Computed values

YCu₄Be (P6̄m2) | r²SCAN | cell volume per atom 14.0 Å³/atom
Sc₂CoCuSn₂ (Pmc2₁), wavelength: 633, thickness: 10 | r2SCAN+rVV10 | reflectance at 633 nm 50 % | −ε′/ε″ (633 nm) 0.00 | L* 75 | a* 0.00 | yellowness (b*) 4 | chroma 4
ordered Mg₀.₅Hg₀.₅Te (I4̄2d), temperature: 600, bands: hse06, carriers: electrons, doping: 19 | strained cells' stresses (r2SCAN) | P-wave modulus M as provided to AMSET 56 GPa
NbVP(0 0 1) slab (Pnma) | r²SCAN | work function Φ 4.23 eV
NdB6 (Pm-3m) | r²SCAN | reflectance contrast between polarisations at 633 nm 0 points | mean imaginary relative permittivity ε″ due to interband transitions in the 800–2500 nm range 1.9 | mean absorption cross section per unit volume of a small sphere in water at wavelengths from 700 to 1350 nm 23.7 μm² per μm³ | mean absorption cross section per unit volume of a small sphere in water at wavelengths from 400 to 700 nm 13.7 μm² per μm³
ZrCu₃ (Pmmn) | r²SCAN | incompressibility 144 GPa
AgCd₂AlTe₄ (I4̄2m) | r²SCAN | density 5.48 g/cm3 | E_compound − E_competing phases 1 meV/atom | cohesion energy 2.71 eV/atom
SrTi(AsO₄)₂ (C2/m) | r²SCAN | shear modulus μ 45 GPa | Young's modulus 108 GPa
Ca₄Bi₂O (I4/mmm) | Boltzmann equation in r2SCAN+rVV10 | mean phonon Γ/ω (r2SCAN+vdW, 300 K) 29.4 %
Ca₂La₈Cr₅Ti₅O₃₀ (P1̄) | r2SCAN+U | total magnetic moment per atom 0.00 Bohr magnetons per atom
BaGa₂GeSe₆ (P1) | Boltzmann equation in r2SCAN | ratio of coherence conductivity κc to total lattice thermal conductivity κL at 300 K (BTE with the r2SCAN functional) 18.82 % | κL anisotropy (max/min) at 300 K from the r²SCAN phonon BTE 1.24 | lattice thermal conductivity along the least conductive direction at 300 K (BTE, r2SCAN) 0.57 W/mK | mean relative phonon linewidth at 300 K (r2SCAN) 3.0 % | average κL (r2SCAN, 300 K) 0.626 W/mK; vs experimental value: BaGa2GeSe6 (R3): thermal conductivity 0.76 W/(m K) (along c, 298 K)
BaZn₃Al₂ (P6/mmm) | r2SCAN+rVV10 | shear modulus μ 34 GPa | Young's modulus 85 GPa
MgZr₄N₅ (C2/m) | r²SCAN | reflectance contrast between polarisations at 555 nm 15 points
Ag₂CuAsS₄ (I4̄) | r²SCAN | formation energy from the elements -0.19 eV/atom
CuAlTeS (I2₁2₁2₁) | MPB, on r2SCAN with the gap of HSE06 | minimum pitch between two waveguides at 1310 nm 1271 nm
Ba₂O(SO₄) (C2/m) | r2SCAN0 | calculated Eg (direct) 6.08 eV | density 4.58 g/cm3 | E_compound − E_competing phases 31 meV/atom